{"compound": "copper(I) telluride", "space_group": "Fm-3m", "experimental value": "Cu2Te (phase not stated): optical gap 1.08 eV", "method": "GGA-PBEsol", "computed Eg [eV]": 0.00}
{"compound": "V6BC3", "space_group": "Amm2", "method": "BLYP", "computed Eg [eV]": 0.00}
{"compound": "InSbSTe2", "system": "two-dimensional (2D) nanosheet", "method": "HSE06@PBE", "computed Eg [eV]": 0.98}
{"compound": "CoPdPt2Ni4", "space_group": "Pmmm", "method": "TPSS", "computed Eg [eV]": 0.00}
{"compound": "ordered Ga0.5Al0.5As", "space_group": "P3m1", "system": "+3.6% equibiaxial strain in (0001), other strain components zero", "method": "GGA-PBE", "computed Eg [eV]": 0.31}
{"compound": "MnFeBr4", "system": "two-dimensional (2D) nanosheet, ΔL/L0 = +4% along the in-plane direction orthogonal to a shortest lattice vector, other dimensions clamped", "method": "LDA", "computed Eg [eV]": 0.00}
{"compound": "Y2Zr2O5Se2", "space_group": "I4/mmm", "system": "under an applied pressure of 4 GPa", "method": "HSE", "computed Eg [eV]": 2.54}
{"compound": "RbCuMnN2", "space_group": "P-4m2", "system": "under an applied pressure of 6 GPa", "method": "r2SCAN+rVV10", "computed Eg [eV]": 0.00}
{"compound": "NbWV2S8", "space_group": "P-6m2", "system": "opposite spins on successive (0001) layers", "method": "rSCAN", "computed Eg [eV]": 0.00}
{"compound": "W2MoReS8", "space_group": "P-6m2", "method": "HSE03", "computed Eg [eV]": 0.00}
{"compound": "RuCo3Si8", "space_group": "C2/m", "system": "under an applied pressure of 20 GPa", "method": "LDA", "computed Eg [eV]": 0.00}
{"compound": "Li2PbWO6", "space_group": "P4/m", "method": "HSE", "computed Eg [eV]": 1.48}
{"compound": "NiAl2", "space_group": "I4/mmm", "system": "+4.5% shear, axes [001] and [100]", "method": "GGA-PBEsol", "computed Eg [eV]": 0.00}
{"compound": "WO3", "space_group": "P4/nmm", "system": "-1% biaxial strain in the (100) plane", "experimental value": "unstrained WO3 (P21/c): band gap 2.8 eV (approximate)", "method": "PBE0@PBE", "computed Eg [eV]": 2.82}
{"compound": "monoclinic hafnium oxide", "system": "-1.5% (100) biaxial strain", "experimental value": "unstrained HfO2 (monoclinic, P21/c): band gap 5.8 eV", "method": "PBE0", "computed Eg [eV]": 6.28}
{"compound": "WCoGe2Si2", "space_group": "P4/mmm", "method": "GGA-PBE", "computed Eg [eV]": 0.00}
{"compound": "ordered Mg0.5Zn0.5O", "space_group": "P3m1", "system": "+2.4% (0001) biaxial strain", "experimental value": "Mg0.5Zn0.5O (alloy): band gap 4.5 eV (film, metastable solid solution)", "method": "GGA-PBE", "computed Eg [eV]": 1.69}
{"compound": "α′-Ag3In", "space_group": "Pm-3m", "method": "WC+SOC", "computed Eg [eV]": 0.00}
{"compound": "K2PdC2", "space_group": "P-3m1", "system": "-0.75% biaxial strain in the (10-10) plane", "experimental value": "K2PdC2 (P-3m1): optical gap 2.55 eV (at the absorption edge's inflection point, at an unstated temperature, by diffuse reflectance, on a powder)", "method": "GGA-PBE", "computed Eg [eV]": 1.25}
{"compound": "Hf2Zr2C3N", "space_group": "R-3m", "method": "LAK", "computed Eg [eV]": 0.00}
{"compound": "MoRe", "space_group": "P3m1", "system": "under an applied pressure of 16 GPa", "experimental value": "MoRe (phase not stated) at ambient pressure: band gap 0 eV (a metal, no gap)", "method": "TPSS", "computed Eg [eV]": 0.00}
{"compound": "sodium selenite", "space_group": "P321", "method": "HSE06@PBE", "computed Eg [eV]": 5.36}
{"compound": "TaTi2C2Si", "space_group": "P-6m2", "system": "+0.8% [11-20] uniaxial strain", "method": "r²SCAN", "computed Eg [eV]": 0.00}
{"compound": "hexagonal InGaO3", "system": "+1.5% [0001] uniaxial strain", "experimental value": "unstrained InGaO3 (β-Ga2O3 type, C2/m): band gap 3.3 eV (approximate)", "method": "HSE06@PBE", "computed Eg [eV]": 3.09}
{"compound": "ordered BaZr0.5Ti0.5O3", "space_group": "P4mm", "system": "initial symmetry P4mm", "experimental value": "BaZr0.5Ti0.5O3 (alloy, Pm-3m): band gap 3.3 eV (diffuse reflectance)", "method": "GW (G0W0@PBE)", "computed Eg [eV]": 3.92}
{"compound": "Pb3Cd2Se5", "space_group": "C2/m", "system": "+1% biaxial strain in the (001) plane", "method": "r²SCAN", "computed Eg [eV]": 0.77}
{"compound": "8H-zinc sulfide", "experimental value": "band gap 3.83 eV (8H)", "method": "HSE06@PBE", "computed Eg [eV]": 3.33}
{"compound": "SnSSe", "space_group": "C2/m", "system": "under uniaxial strain of +2% in the [010] direction, other dimensions fixed", "experimental value": "SnSSe (alloy, P-3m1): band gap 1.59 eV (nanostructure, diffuse reflectance)", "method": "PBEsol0", "computed Eg [eV]": 1.84}
{"compound": "ordered GaTe0.25Se0.25S0.5", "system": "two-dimensional (2D) nanosheet", "method": "GGA-PBEsol", "computed Eg [eV]": 1.47}
{"compound": "ordered AlAs0.5P0.5", "space_group": "P-4m2", "system": "-1.5% [001] uniaxial strain", "method": "GGA-PBE", "computed Eg [eV]": 1.21}
{"compound": "BaPbTi2O6", "space_group": "I4mm", "system": "-1% (110) biaxial strain", "method": "GGA-PBE", "computed Eg [eV]": 2.13}
{"compound": "Pb2ScTaS6", "space_group": "C2/m", "system": "+1% [100] uniaxial strain", "method": "HSE", "computed Eg [eV]": 1.25}